Q: What does MACE-MPA-0 (machine-learned potential) give for Cs2SnI6 (Fm-3m) (+0.5% biaxial strain in the (110) plane)?
A: The volume per atom is 48.5 Å^3/atom.
When unstrained Cs2SnI6 (Fm-3m) is measured, the volume is 43.67 Å³/atom (293 K, diffraction).

Task: estimate the PET-OMat-S (machine-learned potential) result for Ni3Cd3Te4 (Pm).
Answer: volume per atom 23.9 Å^3/atom

Task: estimate the DFT (PBE) result for Mg2SiGeO6 (R3, No. 146).
Answer: volume per atom 9.6 Å^3/atom

Task: estimate the DFT (PBE) result for VNbTa2Si2 (Amm2) (at 6 GPa).
Answer: volume per atom 15.3 Å^3/atom

Q: What does WC give for Pd3Ni3GeSi2 (P-6, No. 174) (-2% (0001) biaxial strain)?
A: The volume per atom is 12.6 Å^3/atom.

Q: What does DFT (PBEsol) give for InAsO4 (P3121, No. 152) (+0.8% (0001) biaxial strain)?
A: The volume per atom is 15.1 Å^3/atom.

Task: estimate the PET-OMat-S (machine-learned potential) result for NiRh2Al5 (Pmm2, No. 25).
Answer: volume per atom 14.2 Å^3/atom

Q: What does PET-MAD-S 1.6 (machine-learned potential) give for TaNb5AsP5 (Cm) (+0.75% biaxial strain in the (010) plane)?
A: The volume per atom is 16.3 Å^3/atom.

Q: What does DFT (PBEsol) give for NbZrTi2Si8 (Amm2, No. 38)?
A: The volume per atom is 14.7 Å^3/atom.

Task: estimate the DFT (PBE) result for Zn6S5Te (Cm) (-2% uniaxial strain along [100]).
Answer: volume per atom 21.4 Å^3/atom

Q: What does PET-OMat-S (machine-learned potential) give for RuCoNiSi6 (I4mm, No. 107)?
A: The volume per atom is 13.8 Å^3/atom.

Q: What does r2SCAN meta-GGA give for MgZnSi2O6 (R3, No. 146) (-1.2% strain applied along the [11-20] axis)?
A: The volume per atom is 8.8 Å^3/atom.

Task: estimate the Stillinger-Weber (force field) result for CdZn5S5Se (P3m1).
Answer: volume per atom 21.1 Å^3/atom

Task: estimate the r2SCAN+rVV10 result for beta-H2CoO2.
Answer: volume per atom 7.6 Å^3/atom

Q: What does PET-OMat-S+D3(BJ) (machine-learned potential) give for GaAl7N8 (P3m1) (at 4.5 GPa)?
A: The volume per atom is 10.3 Å^3/atom.

Q: What does DFT (PBEsol) give for W3Co3Ge2Si (P-6, No. 174)?
A: The volume per atom is 12.9 Å^3/atom.